DFT results

Calculations on AsOF (#4) with r2SCAN50 yield a theoretical band-gap energy of 7.82 eV. Calculations on ZnGeN2 (#160) with HSE06+D3(BJ) yield a theoretical band-gap energy of 0.57 eV. Experiment gives ZnGeN2 (Pna21) a band gap of 3.2 eV (powder, diffuse reflectance at room temperature). With DFT-PBEsol, we obtain for Y2Fe2CSi2 (#12) (at a pressure of 3 GPa) a theoretical band-gap energy of 0.00 eV. When Y2Fe2CSi2 (C2/m) at ambient pressure is measured, the band gap is 0 eV (a metal, no gap). With DFT-r2SCAN, we obtain for InGaScP3 (P63mc) a theoretical band-gap energy of 1.22 eV. With HISS, we obtain for Al2B2P3As (#156) (shear strain of +3% between the [0001] and [11-20] directions) a theoretical band-gap energy of 0.97 eV. With DFT (LDA), we obtain for RbScHgBr6 (#149) a theoretical band-gap energy of 1.96 eV. Calculations on LiScPb2O6 (R3) (+1.6% uniaxial strain along [11-20], other dimensions held) with DFT-PBEsol yield a theoretical band-gap energy of 1.14 eV. With HISS+SOC, we obtain for LaY2In (Pmm2) a theoretical band-gap energy of 0.00 eV. Calculations on Mg4Sc4CoNi (#65) with HISS yield a theoretical band-gap energy of 0.00 eV. With DFT-HSE06, we obtain for Cd3ZnSTe3 (#160) ((11-20)-plane biaxial strain: +1.5%) a theoretical band-gap energy of 1.02 eV. Calculations on Cu2O (Pn-3m) (at 8 GPa) with DFT-HSE06 yield a theoretical band-gap energy of 2.14 eV. In the lab, Cu2O (cuprite, Pn-3m) at ambient pressure shows a band gap of 2.1 eV. With DFT-HSE06, we obtain for Ba2ZrGeO6 (#123) a theoretical band-gap energy of 3.49 eV. With DFT-HSE06, we obtain for ScPtCd (#107) a theoretical band-gap energy of 0.00 eV. Calculations on ScGa2AlN4 (Pmm2) with TASK yield a theoretical band-gap energy of 3.66 eV. Calculations on AgCd2AlTe4 (#121) ((001)-plane biaxial strain: -1.5%) with DD-RSH-CAM yield a theoretical band-gap energy of 2.03 eV. Calculations on AsSBr (#2) with optB88-vdW yield a theoretical band-gap energy of 1.27 eV. In the lab, AsSBr (phase not stated) shows a band gap of 2.5 eV (thermal gap from conductivity, conductivity versus temperature). Calculations on antifluorite Mg2Si ((111)-plane biaxial strain: +2%) with DFT-PBEsol yield a theoretical band-gap energy of 0.00 eV. In the lab, unstrained Mg2Si (antifluorite, Fm-3m) shows a band gap of 0.77 eV (0 K, indirect). With WC, we obtain for InGaZnO4 (#160) a theoretical band-gap energy of 1.20 eV. Experiment gives InGaZnO4 (R-3m) a band gap of 3.5 eV (single crystal). With DFT-HSE06, we obtain for VCuN (P4/nmm) (at 12 GPa) a theoretical band-gap energy of 0.00 eV. With v2-sregTM, we obtain for hcp Ag a theoretical band-gap energy of 0.00 eV. When Ag (Fm-3m) is measured, the band gap is 0 eV (a metal, no gap). Calculations on LiLa2C3O9F (#187) with vdW-DF2 yield a theoretical band-gap energy of 3.38 eV. With DFT-HSE06, we obtain for KSrTlCl6 (P312) a theoretical band-gap energy of 3.77 eV. With DFT-HSE06, we obtain for Hg3Zn3Se4Te2 (#8) (at a pressure of 1 GPa) a theoretical band-gap energy of 0.82 eV. With rVV10, we obtain for Sc2Se3 (#62) a theoretical band-gap energy of 0.27 eV. In experiments on Sc2Se3 (Fddd), the band gap is 2.13 eV.